Computed values

C1 Cu6 Ge5 O18 (P1, No. 1)
functional: r²SCANh
maximum local moment m_max: 0.72 Bohr magnetons
Js: 0.00 T
lowest energy among non-FM spin configurations, referenced to FM: -22 meV per magnetic atom

Pt7 Rh2 Sc3 (P4/mmm, No. 123)
functional: r²SCAN
ρ_calc: 15.22 g/cm^3
energy relative to the most stable decomposition products: 9 meV atom⁻¹
E_coh: 6.25 eV/atom
electronic density of states at the Fermi level N(EF): 0.74 per eV per atom

Se4 Sn3 (R-3m, No. 166)
functional: r²SCAN+rVV10
ρ_calc: 6.03 g/cm^3
energy relative to the most stable decomposition products: 39 meV atom⁻¹
E_coh: 3.45 eV/atom
electronic density of states at the Fermi level N(EF): 0.35 per eV per atom

Ag14Co16Mn4TeO42 (P3)
functional: r²SCAN+U+rVV10
remark: the magnetic order is undecided
maximum local moment m_max: 2.66 Bohr magnetons
Js: 0.17 T
lowest energy among non-FM spin configurations, referenced to FM: 0.0 meV per magnetic atom

Ca2 N9 Sr1 Zr6 (C2/m, No. 12)
functional: r²SCAN
ρ_calc: 5.92 g/cm^3
energy relative to the most stable decomposition products: 9 meV atom⁻¹
E_coh: 6.40 eV/atom
electronic density of states at the Fermi level N(EF): 0.20 per eV per atom

Ba4TiTe2O12 (R-3m)
functional: r²SCAN
E_f: -2.43 eV/atom

Ca2 Ir1 Si3 (0001) surface (P6/mmm, No. 191)
functional: r²SCAN
surface energy σ: 1.24 J/m²

BaSi2O5 (barium disilicate) (P21/c, No. 14)
functional: r²SCAN
E_f: -3.13 eV/atom
experiment: BaSi2O5 (Pnma): formation enthalpy -609 kcal/mol (298 K)

Ho1 Li2 Te4 Y1 (0001) surface (P-3m1, No. 164)
functional: r²SCAN+rVV10
surface energy σ: 0.46 J/m²

Ca2 F2 Mg1 O22 Si8 V4 (C2/m, No. 12)
functional: r²SCAN+U
E_f: -3.06 eV/atom

ordered Ga0.5Al0.5Cl3 (P-31m, No. 162)
functional: r²SCAN+rVV10
ρ_calc: 2.84 g/cm^3
energy relative to the most stable decomposition products: 4 meV atom⁻¹
E_coh: 3.44 eV/atom

KNa5(C2O4)3 (P-1)
functional: HSE
computed minimum direct energy gap: 5.11 eV

Hf (hafnium) (P6/mmm, No. 191)
functional: r²SCAN
volume per atom: 22.1 Å^3/atom
experiment: Hf (P63/mmc): volume 22.38 Å³/atom (diffraction)

Ge1 Ta1 (P213, No. 198)
functional: r²SCAN
magnetic moment per atom: 0.00 Bohr magnetons per atom

Ga1 Zr1 (I41/amd, No. 141)
functional: revTPSS
ρ_calc: 7.09 g/cm^3
electronic density of states at the Fermi level N(EF): 0.51 per eV per atom

Ga3 Yb1 (P63/mmc, No. 194)
functional: r²SCAN
shear elastic modulus: 20 GPa
Young's modulus E: 54 GPa

As3 In1 Mg1 Sn1 (013) surface (Imm2, No. 44)
functional: r²SCAN+rVV10
remark: may be polar
surface energy σ: 0.74 J/m²

monoclinic LaBiOS2
functional: HSE
computed bandgap: 1.28 eV
experiment: LaBiOS2 (tetragonal layered, CeOBiS2 type, P4/nmm): band gap 1.0 eV (powder, diffuse reflectance)

Ca2 Se5 Y2 (P-3m1, No. 164)
functional: r²SCAN
optical dielectric constant calculated with r2SCAN: 5.73

Os1 Ta4 (I4/m, No. 87)
functional: r²SCAN
ρ_calc: 17.78 g/cm^3
energy relative to the most stable decomposition products: 21 meV atom⁻¹
E_coh: 8.27 eV/atom
electronic density of states at the Fermi level N(EF): 0.54 per eV per atom

BeSiN2 (Pbam)
functional: r²SCAN
volume per atom: 8.4 Å^3/atom
experiment: BeSiN2 (Pna21): volume 8.36 Å³/atom (diffraction)

Cu1 Mg23 Mo7 N32 Re1 (P1, No. 1)
functional: an optimally tuned hybrid with spin-orbit coupling
computed bandgap: 2.74 eV

Ra2PO2N2H (Pnma)
functional: r²SCAN+rVV10
volume per atom: 15.3 Å^3/atom

ordered Ba0.25Sr0.75Te0.5Se0.5 (R-3m, No. 166)
functional: r²SCAN
volume per atom: 35.8 Å^3/atom

As8 Ni2 Zr7 (10-2) surface (Pm, No. 6), without spin polarization
functional: r²SCAN
surface energy σ: 1.14 J/m²

KCa6O6(O2) (P21/m)
functional: r²SCAN
remark: the magnetic order is undecided
magnetic moment per atom: 0.07 Bohr magnetons per atom

Ag1 C12 N24 Na23 (Cm, No. 8)
functional: derived from HSE06, and from the study of self-trapping (r²SCAN, with the carrier's self-interaction removed)
computed band gap minus the self-trapped hole level depth: 2.04 eV

Ag1 In3 Mn3 Pd1 Rh4 (P21, No. 4)
functional: r²SCAN
magnetic moment per atom: 1.14 Bohr magnetons per atom

As2 Ge1 Rh4 Sb1 (001) surface (Pm, No. 6)
functional: RPBE
hydrogen adsorption energy calculated with the RPBE functional: 0.00 eV

Ti8Ta3C11 (I4/mmm)
functional: r²SCAN
bulk modulus K: 283 GPa

In3 La7 O2 (010) surface (Cmmm, No. 65)
functional: RPBE
nitrogen adsorption energy calculated with the RPBE functional: -0.63 eV

Os5ZnAl7 (I4mm)
functional: r²SCAN
transport spin polarisation Pt (negative for minority spin): 0.00 %
smallest unscreened plasma frequency for any polarisation direction: 1.10 eV
maximum plasma frequency over all directions: 4.96 eV
ρλ product: 17.7 10⁻¹⁶ Ω m²
ρ × λ (best axis): 12.2 10⁻¹⁶ Ω m²
resistivity times electron mean free path along the axis where the product is largest: 160.3 10⁻¹⁶ Ω m²